Relaxed structures from a DFT study of Rh on Ti's site in TiO2 (P42/mnm)

They can include metastable forms and reference structures, such as a clean host or a free molecule. Learned potentials proposed many of the starting structures, and made any amorphous part.

A periodic cell (O52RhTi25, charge -1), relaxed in r2SCAN with forces of up to 0.22 eV/Å left:
78
Lattice="9.1927 0 -2.9531 0 4.5963 -8.8593 4.5963 9.1927 0" pbc="T T T"
O 8.259 5.528 -10.276
Ti 6.896 6.885 -10.341
O 10.097 8.295 -10.336
O 8.302 10.085 -10.34
Ti 11.497 11.491 -10.345
O 10.089 12.891 -10.33
Rh 0 4.596 -8.859
Ti 4.603 4.6 -8.856
Ti 9.193 4.592 -8.908
O 1.421 6.016 -8.86
O 10.593 5.997 -8.86
O 3.201 7.795 -8.858
O 7.789 7.806 -8.852
Ti 9.195 9.192 -8.866
O 6.001 10.59 -8.86
O 10.587 10.591 -8.853
O 7.795 12.386 -8.859
O 12.388 12.39 -8.863
O 5.981 6.006 -8.849
Ti 4.602 9.192 -8.842
O 5.497 3.701 -7.386
O 3.699 5.493 -7.376
O 8.29 5.5 -7.381
Ti 2.293 6.886 -7.385
Ti 6.909 6.894 -7.383
O 5.496 8.296 -7.38
O 10.097 8.291 -7.381
O 3.697 10.089 -7.374
O 8.296 10.084 -7.383
O 12.89 10.096 -7.384
Ti 6.897 11.492 -7.377
Ti 11.504 11.479 -7.391
O 0.934 3.662 -7.324
O 3.214 3.188 -5.897
O 7.788 3.208 -5.917
Ti 4.604 4.591 -5.903
Ti 9.194 4.602 -5.932
O 5.996 5.995 -5.905
O 10.591 5.994 -5.912
O 3.202 7.795 -5.9
O 7.797 7.794 -5.906
Ti 4.595 9.189 -5.879
Ti 9.199 9.198 -5.908
O 6.005 10.581 -5.895
O 10.58 10.602 -5.915
O 12.86 10.127 -4.489
Ti 2.292 2.307 -4.425
Ti 6.9 2.296 -4.433
O 0.902 3.694 -4.427
O 5.498 3.705 -4.428
O 10.095 3.7 -4.436
O 3.696 5.498 -4.432
O 8.297 5.493 -4.431
Ti 2.304 6.895 -4.43
Ti 6.888 6.898 -4.431
Ti 11.499 6.897 -4.428
O 5.503 8.288 -4.43
O 10.094 8.296 -4.436
O 8.296 10.089 -4.426
O 5.998 1.403 -2.952
O 3.205 3.198 -2.958
O 7.794 3.199 -2.951
Ti 9.191 4.593 -2.968
O 6.004 5.982 -2.96
O 10.591 5.994 -2.953
O 3.2 7.791 -2.952
O 7.811 7.783 -2.962
O 12.371 7.772 -2.951
Ti 9.188 9.186 -2.954
O 1.404 1.399 -2.949
Ti 4.6 4.595 -2.946
Ti 4.608 9.191 -2.9
O 3.704 0.898 -1.481
Ti 2.297 2.3 -1.469
O 5.49 3.704 -1.472
O 3.696 5.494 -1.477
Ti 6.897 6.893 -1.471
O 5.535 8.259 -1.534

A periodic cell (O52RhTi25, charge +1, atomic moments summing to 1.9 μB), relaxed in r2SCAN with forces of up to 0.14 eV/Å left:
78
Lattice="9.1927 0 -2.9531 0 4.5963 -8.8593 4.5963 9.1927 0" pbc="T T T"
O 8.292 5.5 -10.317
Ti 6.88 6.906 -10.341
O 10.1 8.291 -10.336
O 8.303 10.091 -10.334
Ti 11.47 11.48 -10.304
O 10.095 12.891 -10.337
Rh 0.006 4.595 -8.859
Ti 4.6 4.61 -8.857
O 1.363 5.956 -8.857
O 6.004 5.991 -8.859
O 10.589 5.993 -8.861
O 3.184 7.773 -8.861
O 7.803 7.789 -8.86
Ti 4.587 9.2 -8.864
Ti 9.183 9.178 -8.852
O 5.991 10.592 -8.859
O 10.597 10.595 -8.858
O 7.794 12.391 -8.863
O 12.394 12.396 -8.86
Ti 9.194 4.594 -8.821
O 0.902 3.697 -7.367
O 5.498 3.693 -7.38
O 3.697 5.496 -7.386
O 8.294 5.496 -7.365
Ti 2.316 6.909 -7.358
Ti 6.893 6.897 -7.382
O 5.494 8.293 -7.391
O 10.098 8.292 -7.382
O 3.694 10.094 -7.392
O 8.301 10.089 -7.383
O 12.893 10.092 -7.392
Ti 6.915 11.491 -7.399
Ti 11.494 11.498 -7.367
O 3.191 3.202 -5.911
O 7.804 3.191 -5.898
Ti 4.602 4.601 -5.906
Ti 9.179 4.585 -5.887
O 5.995 5.994 -5.905
O 10.595 5.997 -5.901
O 3.198 7.792 -5.91
O 7.798 7.794 -5.906
Ti 4.61 9.206 -5.925
Ti 9.199 9.188 -5.906
O 5.989 10.598 -5.914
O 10.602 10.586 -5.901
Ti 11.478 6.877 -4.452
Ti 2.304 2.288 -4.448
Ti 6.88 2.297 -4.412
O 0.899 3.698 -4.419
O 5.491 3.699 -4.429
O 10.099 3.694 -4.419
O 3.694 5.497 -4.43
O 8.299 5.496 -4.42
Ti 2.303 6.894 -4.427
Ti 6.904 6.895 -4.433
O 5.499 8.293 -4.447
O 10.096 8.293 -4.425
O 8.295 10.095 -4.432
O 12.89 10.09 -4.444
O 1.399 1.393 -2.951
O 3.195 3.194 -2.953
O 7.802 3.196 -2.953
Ti 4.612 4.612 -2.959
O 5.99 5.999 -2.952
O 3.204 7.796 -2.951
O 7.789 7.798 -2.952
O 12.43 7.835 -2.953
Ti 4.608 9.192 -2.989
Ti 9.189 9.176 -2.952
O 5.999 1.396 -2.95
Ti 9.207 4.583 -2.947
O 10.609 6.015 -2.95
O 3.699 0.898 -1.474
Ti 2.324 2.311 -1.51
O 5.49 3.698 -1.478
O 3.693 5.498 -1.475
Ti 6.912 6.875 -1.471
O 5.5 8.287 -1.496

A periodic cell (O52RhTi25, charge +3), relaxed in r2SCAN with forces of up to 0.11 eV/Å left:
78
Lattice="9.1927 0 -2.9531 0 4.5963 -8.8593 4.5963 9.1927 0" pbc="T T T"
O 8.305 5.49 -10.343
Ti 6.851 6.932 -10.337
O 10.102 8.275 -10.338
O 8.304 10.088 -10.328
Ti 11.445 11.465 -10.282
O 10.105 12.89 -10.342
Ti 4.602 4.61 -8.858
O 1.337 5.928 -8.859
O 6.014 5.979 -8.864
O 10.587 5.987 -8.871
O 3.181 7.771 -8.864
O 7.809 7.779 -8.863
Ti 4.577 9.217 -8.869
O 5.985 10.601 -8.858
O 10.603 10.583 -8.853
O 7.796 12.398 -8.864
O 12.396 12.402 -8.868
Ti 9.185 4.595 -8.774
Ti 9.185 9.156 -8.843
O 0.891 3.707 -7.387
O 5.501 3.682 -7.373
O 3.701 5.499 -7.395
O 8.293 5.495 -7.356
Ti 6.881 6.9 -7.378
O 5.495 8.294 -7.395
O 10.1 8.287 -7.382
O 3.693 10.094 -7.398
O 8.303 10.089 -7.381
O 12.894 10.096 -7.397
Ti 6.937 11.481 -7.413
Ti 11.49 11.501 -7.353
Ti 2.342 6.925 -7.344
O 3.176 3.217 -5.921
O 7.81 3.181 -5.886
Ti 4.605 4.615 -5.911
Ti 9.172 4.574 -5.865
O 5.994 5.996 -5.904
O 10.595 5.998 -5.905
O 3.199 7.791 -5.906
O 7.8 7.792 -5.907
Ti 4.62 9.216 -5.947
Ti 9.196 9.174 -5.9
O 5.983 10.609 -5.925
O 10.617 10.571 -5.891
Ti 2.306 2.285 -4.461
Ti 11.454 6.862 -4.463
O 5.501 8.294 -4.455
Ti 6.858 2.307 -4.401
O 0.899 3.693 -4.414
O 5.49 3.699 -4.43
O 10.101 3.695 -4.414
O 3.693 5.501 -4.43
O 8.299 5.495 -4.416
Ti 2.302 6.893 -4.427
Ti 6.916 6.891 -4.436
O 10.092 8.289 -4.417
O 8.292 10.107 -4.439
O 12.9 10.079 -4.427
Rh 9.193 0.002 -2.953
O 3.191 3.206 -2.959
O 7.807 3.188 -2.955
Ti 4.61 4.635 -2.968
O 12.455 7.859 -2.952
Ti 4.614 9.193 -3.037
Ti 9.189 9.177 -2.952
O 1.398 1.385 -2.942
O 5.995 1.391 -2.949
Ti 9.219 4.566 -2.942
O 5.985 6.008 -2.949
O 10.612 6.017 -2.947
O 3.206 7.801 -2.942
O 7.778 7.81 -2.946
O 3.687 0.898 -1.47
Ti 2.351 2.327 -1.531
O 5.49 3.699 -1.484
O 3.693 5.513 -1.473
Ti 6.941 6.849 -1.476
O 5.486 8.297 -1.467

A periodic cell (O52RhTi25, charge -3), relaxed in r2SCAN with forces of up to 0.15 eV/Å left:
78
Lattice="9.1927 0 -2.9531 0 4.5963 -8.8593 4.5963 9.1927 0" pbc="T T T"
Ti 11.49 11.462 -10.366
O 8.246 5.531 -10.267
Ti 6.882 6.886 -10.346
O 10.088 8.278 -10.336
O 8.301 10.075 -10.338
O 10.087 12.888 -10.334
Ti 4.627 4.582 -8.86
Ti 9.198 4.596 -8.93
O 1.442 6.02 -8.872
O 7.786 7.808 -8.857
Ti 9.216 9.183 -8.876
O 6.007 10.592 -8.857
O 7.807 12.387 -8.855
O 12.391 12.4 -8.863
O 5.974 6.008 -8.845
O 10.594 5.984 -8.844
O 3.22 7.832 -8.838
Ti 4.615 9.193 -8.832
O 10.564 10.588 -8.825
O 5.503 3.709 -7.379
O 3.7 5.488 -7.376
O 8.282 5.494 -7.379
Ti 2.286 6.863 -7.413
Ti 6.922 6.907 -7.381
O 5.507 8.301 -7.375
O 10.097 8.282 -7.379
O 3.699 10.098 -7.368
O 8.293 10.074 -7.381
O 12.896 10.108 -7.388
Ti 6.908 11.47 -7.359
Ti 11.532 11.491 -7.416
O 0.941 3.655 -7.318
O 3.22 3.192 -5.893
O 7.782 3.207 -5.911
Ti 4.586 4.582 -5.904
Ti 9.213 4.629 -5.944
O 5.995 5.995 -5.91
O 10.581 5.986 -5.919
O 3.213 7.803 -5.893
O 7.799 7.792 -5.902
Ti 4.58 9.161 -5.868
Ti 9.211 9.205 -5.905
O 6.011 10.582 -5.901
O 10.574 10.596 -5.919
Ti 6.887 2.317 -4.454
O 12.854 10.134 -4.494
Ti 2.263 2.298 -4.396
O 0.897 3.681 -4.424
O 5.502 3.714 -4.43
O 10.093 3.69 -4.443
O 3.696 5.506 -4.432
O 8.288 5.487 -4.436
Ti 2.301 6.894 -4.43
Ti 6.871 6.882 -4.433
Ti 11.509 6.925 -4.399
O 5.512 8.295 -4.432
O 10.094 8.299 -4.435
O 8.289 10.079 -4.432
O 5.987 1.401 -2.956
O 3.23 3.2 -2.986
O 7.786 3.195 -2.954
Ti 9.179 4.594 -2.977
O 6.008 5.981 -2.954
O 10.573 5.957 -2.974
O 3.2 7.805 -2.97
O 7.819 7.78 -2.966
Ti 9.167 9.206 -2.952
O 1.402 1.388 -2.947
Ti 4.578 4.605 -2.937
O 12.35 7.766 -2.939
Ti 4.597 9.191 -2.882
O 3.706 0.9 -1.479
O 5.492 3.714 -1.474
O 3.706 5.509 -1.477
Ti 6.912 6.9 -1.465
O 5.548 8.258 -1.544
Ti 2.303 2.328 -1.444
Rh 4.595 9.191 0.001

A periodic cell (O52RhTi25, charge -2, atomic moments summing to 0.9 μB), relaxed in r2SCAN:
78
Lattice="9.1927 0 -2.9531 0 4.5963 -8.8593 4.5963 9.1927 0" pbc="T T T"
Ti 11.502 11.489 -10.366
O 8.253 5.536 -10.271
Ti 6.888 6.894 -10.346
O 10.09 8.286 -10.334
O 8.298 10.078 -10.338
O 10.09 12.892 -10.331
Rh 0.003 4.596 -8.859
Ti 4.616 4.592 -8.857
Ti 9.195 4.597 -8.931
O 1.435 6.022 -8.858
O 10.596 5.993 -8.852
O 3.222 7.825 -8.856
O 7.786 7.804 -8.85
Ti 9.213 9.19 -8.872
O 6.005 10.595 -8.857
O 7.802 12.386 -8.857
O 12.392 12.397 -8.852
O 5.976 6.006 -8.849
Ti 4.604 9.188 -8.831
O 10.575 10.582 -8.84
O 5.498 3.704 -7.384
O 3.702 5.493 -7.377
O 8.286 5.499 -7.38
Ti 2.292 6.879 -7.407
Ti 6.919 6.897 -7.382
O 5.504 8.3 -7.377
O 10.094 8.286 -7.379
O 3.705 10.097 -7.371
O 8.293 10.078 -7.381
O 12.892 10.101 -7.386
Ti 6.903 11.477 -7.366
Ti 11.517 11.479 -7.408
O 0.941 3.656 -7.318
O 3.218 3.19 -5.895
O 7.784 3.207 -5.918
Ti 4.593 4.586 -5.905
Ti 9.206 4.614 -5.944
O 5.994 5.998 -5.905
O 10.584 5.984 -5.924
O 3.209 7.804 -5.888
O 7.8 7.791 -5.906
Ti 4.587 9.176 -5.868
Ti 9.205 9.203 -5.907
O 6.009 10.581 -5.894
O 10.575 10.598 -5.916
O 12.853 10.133 -4.493
Ti 2.278 2.309 -4.404
Ti 6.892 2.311 -4.445
O 0.902 3.688 -4.426
O 5.5 3.71 -4.431
O 10.088 3.691 -4.44
O 3.7 5.502 -4.432
O 8.29 5.489 -4.435
Ti 2.302 6.894 -4.43
Ti 6.876 6.893 -4.43
Ti 11.501 6.908 -4.405
O 5.508 8.289 -4.431
O 10.091 8.296 -4.434
O 8.295 10.085 -4.428
O 1.401 1.392 -2.959
O 5.992 1.403 -2.954
O 3.218 3.206 -2.971
O 7.788 3.193 -2.954
Ti 9.188 4.599 -2.98
O 6.007 5.984 -2.961
O 10.571 5.963 -2.956
O 3.198 7.795 -2.96
O 7.817 7.782 -2.961
O 12.358 7.767 -2.954
Ti 9.176 9.196 -2.954
Ti 4.582 4.597 -2.938
Ti 4.6 9.19 -2.88
O 3.704 0.898 -1.48
O 5.495 3.71 -1.473
O 3.703 5.502 -1.478
Ti 6.905 6.891 -1.465
O 5.541 8.251 -1.54
Ti 2.29 2.3 -1.446

A periodic cell (O52RhTi25, atomic moments summing to 0.9 μB), relaxed in r2SCAN with forces of up to 0.13 eV/Å left:
78
Lattice="9.1927 0 -2.9531 0 4.5963 -8.8593 4.5963 9.1927 0" pbc="T T T"
O 8.274 5.517 -10.295
Ti 6.883 6.899 -10.34
O 10.096 8.288 -10.34
O 8.304 10.087 -10.338
Ti 11.483 11.481 -10.318
O 10.098 12.892 -10.334
Rh 0.003 4.595 -8.858
Ti 4.605 4.605 -8.857
Ti 9.195 4.589 -8.876
O 1.386 5.978 -8.862
O 5.99 5.999 -8.853
O 10.59 5.997 -8.857
O 3.188 7.781 -8.861
O 7.795 7.798 -8.855
Ti 9.191 9.181 -8.863
O 5.999 10.59 -8.86
O 10.594 10.592 -8.857
O 7.794 12.386 -8.863
O 12.391 12.395 -8.855
Ti 4.595 9.192 -8.844
O 5.494 3.699 -7.386
O 3.692 5.493 -7.382
O 8.293 5.499 -7.375
Ti 2.303 6.897 -7.367
Ti 6.905 6.895 -7.38
O 5.495 8.294 -7.385
O 10.098 8.293 -7.382
O 3.697 10.096 -7.383
O 8.299 10.084 -7.384
O 12.889 10.095 -7.389
Ti 6.909 11.488 -7.389
Ti 11.499 11.487 -7.376
O 0.926 3.67 -7.331
O 3.208 3.19 -5.902
O 7.792 3.204 -5.91
Ti 4.601 4.592 -5.906
Ti 9.183 4.595 -5.921
O 5.996 5.995 -5.905
O 10.595 5.997 -5.904
O 3.199 7.791 -5.908
O 7.798 7.794 -5.906
Ti 4.608 9.196 -5.89
Ti 9.2 9.196 -5.906
O 6.002 10.585 -5.901
O 10.586 10.598 -5.91
O 12.868 10.118 -4.48
Ti 2.298 2.3 -4.438
Ti 6.887 2.3 -4.423
O 0.904 3.694 -4.422
O 5.494 3.704 -4.427
O 10.096 3.694 -4.428
O 3.695 5.496 -4.43
O 8.298 5.495 -4.426
Ti 2.303 6.894 -4.429
Ti 6.891 6.896 -4.433
Ti 11.49 6.888 -4.445
O 5.5 8.29 -4.436
O 10.101 8.296 -4.429
O 8.299 10.09 -4.427
O 1.402 1.394 -2.956
O 3.199 3.197 -2.955
O 7.794 3.198 -2.951
Ti 9.197 4.593 -2.967
O 5.998 5.991 -2.957
O 10.604 6.008 -2.95
O 3.203 7.792 -2.955
O 7.803 7.79 -2.958
Ti 9.186 9.182 -2.954
O 6 1.403 -2.949
Ti 4.603 4.607 -2.948
O 12.407 7.811 -2.949
Ti 4.604 9.197 -2.933
O 3.695 0.898 -1.478
Ti 2.31 2.309 -1.496
O 5.488 3.702 -1.474
O 3.697 5.501 -1.472
Ti 6.909 6.882 -1.471
O 5.519 8.271 -1.516

A periodic cell (O52RhTi25, charge +2, atomic moments summing to 1 μB), relaxed in r2SCAN:
78
Lattice="9.1927 0 -2.9531 0 4.5963 -8.8593 4.5963 9.1927 0" pbc="T T T"
O 8.29 5.503 -10.314
Ti 6.881 6.91 -10.34
O 10.096 8.288 -10.335
O 8.301 10.092 -10.334
Ti 11.466 11.478 -10.298
O 10.098 12.89 -10.337
Rh 0.002 4.597 -8.858
Ti 4.601 4.609 -8.859
O 1.361 5.954 -8.859
O 5.999 5.99 -8.859
O 10.591 5.991 -8.86
O 3.184 7.776 -8.862
O 7.8 7.792 -8.859
Ti 4.582 9.198 -8.866
Ti 9.18 9.171 -8.853
O 5.99 10.592 -8.859
O 10.595 10.592 -8.858
O 7.792 12.394 -8.862
O 12.395 12.394 -8.86
Ti 9.185 4.602 -8.817
O 0.905 3.695 -7.365
O 5.498 3.691 -7.378
O 3.696 5.496 -7.388
O 8.294 5.497 -7.369
Ti 2.317 6.909 -7.358
Ti 6.879 6.899 -7.378
O 5.496 8.29 -7.387
O 10.098 8.291 -7.383
O 3.695 10.093 -7.391
O 8.299 10.09 -7.382
O 12.889 10.094 -7.394
Ti 6.921 11.485 -7.401
Ti 11.492 11.497 -7.366
O 3.191 3.206 -5.912
O 7.805 3.192 -5.899
Ti 4.596 4.603 -5.91
Ti 9.186 4.575 -5.888
O 5.994 5.995 -5.903
O 10.596 5.997 -5.9
O 3.197 7.791 -5.911
O 7.8 7.794 -5.908
Ti 4.609 9.213 -5.924
Ti 9.202 9.185 -5.903
O 5.989 10.596 -5.913
O 10.603 10.583 -5.9
Ti 11.476 6.879 -4.453
Ti 2.305 2.291 -4.447
Ti 6.874 2.302 -4.41
O 0.905 3.695 -4.418
O 5.495 3.698 -4.43
O 10.099 3.695 -4.42
O 3.696 5.497 -4.429
O 8.298 5.498 -4.425
Ti 2.302 6.894 -4.429
Ti 6.917 6.89 -4.434
O 5.5 8.291 -4.442
O 10.097 8.292 -4.424
O 8.296 10.098 -4.434
O 12.889 10.093 -4.447
O 1.398 1.394 -2.951
O 3.198 3.197 -2.954
O 7.803 3.197 -2.953
Ti 4.613 4.617 -2.959
O 5.993 5.996 -2.953
O 3.202 7.798 -2.952
O 7.794 7.799 -2.952
O 12.432 7.834 -2.953
Ti 4.611 9.186 -2.994
Ti 9.191 9.178 -2.952
O 6.001 1.394 -2.95
Ti 9.21 4.589 -2.945
O 10.609 6.012 -2.95
O 3.695 0.898 -1.475
Ti 2.327 2.311 -1.514
O 5.492 3.697 -1.478
O 3.697 5.501 -1.476
Ti 6.911 6.875 -1.472
O 5.503 8.285 -1.497

A periodic cell (O52RhTi25, charge +3), relaxed in r2SCAN with forces of up to 0.30 eV/Å left:
78
Lattice="9.1927 0 -2.9531 0 4.5963 -8.8593 4.5963 9.1927 0" pbc="T T T"
Rh 13.569 13.766 -11.707
O 8.306 5.567 -10.336
Ti 6.801 7.015 -10.322
O 10.108 8.22 -10.349
O 8.329 10.05 -10.322
O 10.114 12.883 -10.346
Ti 11.439 11.409 -10.222
Ti 4.591 4.662 -8.877
O 6.014 5.987 -8.866
O 10.618 6.018 -8.879
O 3.107 7.71 -8.876
O 7.802 7.771 -8.86
Ti 4.528 9.245 -8.874
O 5.953 10.635 -8.897
O 7.843 12.357 -8.859
O 12.355 12.428 -8.871
Ti 9.297 4.574 -8.768
Ti 9.2 9.084 -8.803
O 10.586 10.571 -8.821
O 5.494 3.737 -7.376
O 3.672 5.513 -7.411
O 5.476 8.282 -7.415
O 10.098 8.277 -7.353
O 3.676 10.057 -7.363
O 8.281 10.059 -7.408
O 12.88 10.144 -7.42
Ti 6.887 11.541 -7.444
Ti 11.448 11.594 -7.369
O 0.847 3.645 -7.295
O 8.289 5.492 -7.35
Ti 6.883 6.848 -7.349
Ti 11.477 6.884 -7.283
Ti 2.461 7.026 -7.208
Ti 4.732 9.211 -5.954
O 3.195 3.211 -5.942
O 7.785 3.194 -5.887
Ti 4.567 4.581 -5.897
Ti 9.079 4.584 -5.857
O 5.977 6.022 -5.887
O 10.576 5.984 -5.893
O 7.774 7.807 -5.894
Ti 9.168 9.274 -5.902
O 6.027 10.579 -5.926
O 10.558 10.625 -5.914
O 3.241 7.825 -5.825
Ti 2.317 2.27 -4.467
Ti 6.832 2.275 -4.389
O 10.08 3.634 -4.41
O 0.91 3.708 -4.407
O 5.481 3.744 -4.418
O 3.68 5.508 -4.426
O 8.288 5.488 -4.395
Ti 11.385 6.853 -4.425
Ti 6.897 6.971 -4.437
O 5.486 8.332 -4.392
O 10.101 8.295 -4.434
O 8.3 10.1 -4.425
O 12.798 10.105 -4.442
Ti 4.46 9.319 -3.064
O 1.385 1.441 -3.018
O 3.214 3.211 -2.989
Ti 9.235 4.511 -2.96
Ti 4.64 4.713 -2.975
O 12.43 7.737 -2.961
O 5.991 1.413 -2.929
O 7.77 3.213 -2.937
O 10.589 5.997 -2.93
O 5.953 6.082 -2.895
O 3.228 7.782 -2.913
O 7.806 7.795 -2.937
Ti 9.235 9.141 -2.939
Ti 2.379 2.362 -1.631
O 3.745 0.926 -1.501
O 5.454 3.729 -1.468
O 3.639 5.476 -1.467
Ti 7.068 6.772 -1.466
O 5.684 8.605 -1.371
O 1.512 0.544 -0.56

A periodic cell (O128RhTi63, charge -1), relaxed in r2SCAN with forces of up to 0.12 eV/Å left:
192
Lattice="-9.1927 -9.1927 0 9.1927 -9.1927 0 0 -9.1927 11.8124" pbc="T T T"
O -1.399 -15.186 0
Ti 0 -13.791 0
O -3.197 -12.39 0
O 1.398 -12.392 0
O -5.993 -10.593 -0.001
O -1.398 -10.591 0
O 3.198 -10.591 0
Ti -4.597 -9.193 0
Ti 0 -9.193 0
Ti 4.597 -9.194 0
O -3.199 -7.796 0
O 1.398 -7.795 0
O 5.993 -7.794 0
O -5.995 -5.996 0
O -1.398 -5.995 0
O 3.197 -5.996 0
Ti -4.596 -4.597 0
Ti 0 -4.596 0
Ti 4.597 -4.597 0
O -3.198 -3.198 0
O 1.399 -3.2 0
O -1.415 -1.416 0.001
Rh 0 0 0
O -0.933 -17.453 1.531
Ti -2.296 -16.092 1.473
Ti 2.29 -16.096 1.473
O -3.699 -14.686 1.477
O 0.897 -14.686 1.478
O -5.492 -12.894 1.477
O -0.901 -12.889 1.475
O 3.696 -12.889 1.475
Ti -6.895 -11.489 1.475
Ti -2.299 -11.492 1.477
Ti 2.297 -11.491 1.478
Ti 6.9 -11.486 1.471
O -8.258 -10.126 1.531
O -3.695 -10.094 1.475
O 0.9 -10.094 1.476
O 5.492 -10.091 1.479
O -5.492 -8.296 1.478
O -0.9 -8.293 1.477
O 3.695 -8.293 1.475
Ti -2.297 -6.896 1.478
Ti 2.299 -6.895 1.478
O -3.696 -5.497 1.475
O 0.901 -5.498 1.475
O -0.898 -3.702 1.479
Ti 0.001 -18.388 2.901
Ti -4.596 -13.791 2.949
O -3.21 -16.981 2.96
O 1.401 -16.985 2.95
O -1.405 -15.176 2.96
O 3.201 -15.185 2.957
Ti -0.004 -13.792 2.952
Ti 4.596 -13.79 2.955
O -7.787 -12.403 2.96
O -3.197 -12.391 2.954
O 1.396 -12.391 2.952
O 5.992 -12.393 2.957
O -5.982 -10.6 2.96
O -1.397 -10.592 2.953
O 3.197 -10.59 2.952
O 7.793 -10.593 2.95
Ti -4.598 -9.196 2.952
Ti 0 -9.194 2.962
Ti 4.598 -9.19 2.952
O -3.198 -7.796 2.952
O 1.397 -7.796 2.953
O -1.396 -5.996 2.953
O 3.197 -5.997 2.955
Ti 0.004 -4.595 2.952
O 0.903 -19.287 4.428
O -0.901 -17.484 4.427
O 3.696 -17.488 4.428
Ti -2.292 -16.093 4.428
Ti 2.3 -16.086 4.421
O -3.697 -14.689 4.432
O 0.898 -14.69 4.428
O 5.497 -14.69 4.429
O -5.495 -12.89 4.432
O -0.898 -12.886 4.432
O 3.696 -12.889 4.429
O 8.295 -12.89 4.428
Ti -6.899 -11.487 4.429
Ti -2.297 -11.491 4.433
Ti 2.296 -11.489 4.429
Ti 6.893 -11.492 4.42
O -3.693 -10.091 4.432
O 0.898 -10.092 4.433
O 5.497 -10.091 4.428
O -0.898 -8.296 4.434
O 3.692 -8.296 4.432
Ti -2.295 -6.897 4.429
Ti 2.297 -6.897 4.434
O 0.898 -5.501 4.432
O -1.399 -19.785 5.902
Ti 0.001 -18.385 5.875
O -3.2 -16.987 5.907
O 1.4 -16.986 5.903
O -5.996 -15.189 5.907
O -1.399 -15.186 5.908
O 3.197 -15.189 5.905
Ti -4.596 -13.79 5.901
Ti 0 -13.79 5.906
Ti 4.597 -13.79 5.911
O -7.794 -12.393 5.907
O -3.197 -12.39 5.907
O 1.399 -12.393 5.904
O 5.996 -12.39 5.904
O -5.992 -10.593 5.908
O -1.399 -10.594 5.909
O 3.2 -10.593 5.905
Ti -4.596 -9.193 5.906
Ti -0.001 -9.194 5.938
Ti 4.597 -9.193 5.906
O -3.2 -7.794 5.904
O 1.399 -7.795 5.91
O -1.399 -5.994 5.905
Ti 0 -4.597 5.906
O -0.898 -22.079 7.38
Ti -2.297 -20.682 7.378
Ti 2.296 -20.682 7.383
O -3.692 -19.284 7.38
O 0.899 -19.284 7.379
O -5.496 -17.488 7.384
O -0.898 -17.488 7.379
O 3.693 -17.488 7.38
Ti -6.893 -16.087 7.391
Ti -2.296 -16.091 7.383
Ti 2.297 -16.089 7.379
Ti 6.9 -16.094 7.383
O -8.295 -14.69 7.384
O -3.695 -14.691 7.383
O 0.898 -14.693 7.38
O 5.495 -14.689 7.38
O -5.497 -12.889 7.383
O -0.898 -12.889 7.384
O 3.697 -12.891 7.38
Ti -2.299 -11.493 7.391
Ti 2.293 -11.486 7.384
O -3.696 -10.091 7.384
O 0.902 -10.096 7.385
O -0.903 -8.292 7.384
Ti 0.001 -18.386 8.85
Ti -0.003 -22.984 8.859
O -3.197 -21.582 8.857
O 1.396 -21.583 8.859
O -1.397 -19.784 8.859
O 3.198 -19.783 8.86
Ti -4.599 -18.39 8.86
Ti 4.598 -18.383 8.86
O -7.793 -16.986 8.862
O -3.197 -16.989 8.86
O 1.398 -16.988 8.859
O 5.982 -16.98 8.852
O -5.992 -15.186 8.855
O -1.396 -15.189 8.86
O 3.197 -15.189 8.858
O 7.787 -15.177 8.852
Ti -4.596 -13.789 8.857
Ti 0.004 -13.787 8.86
Ti 4.597 -13.79 8.862
O -3.201 -12.394 8.855
O 1.406 -12.403 8.852
O -1.401 -10.594 8.861
O 3.21 -10.599 8.852
Ti 0.002 -9.193 8.912
O 0.898 -23.877 10.334
O -0.901 -22.081 10.337
O 3.696 -22.082 10.337
Ti -2.299 -20.685 10.334
Ti 2.297 -20.683 10.335
O -3.695 -19.287 10.337
O 0.9 -19.286 10.335
O 5.493 -19.283 10.334
O -5.492 -17.488 10.333
O -0.9 -17.486 10.336
O 3.695 -17.485 10.337
O 8.258 -17.453 10.281
Ti -6.9 -16.092 10.341
Ti -2.297 -16.089 10.334
Ti 2.299 -16.087 10.335
Ti 6.896 -16.09 10.337
O -3.696 -14.69 10.337
O 0.901 -14.691 10.337
O 5.492 -14.686 10.335
O -0.897 -12.893 10.333
O 3.7 -12.893 10.335
Ti -2.29 -11.484 10.339
Ti 2.297 -11.491 10.34
O 0.933 -10.127 10.281
O -7.778 -16.971 11.811
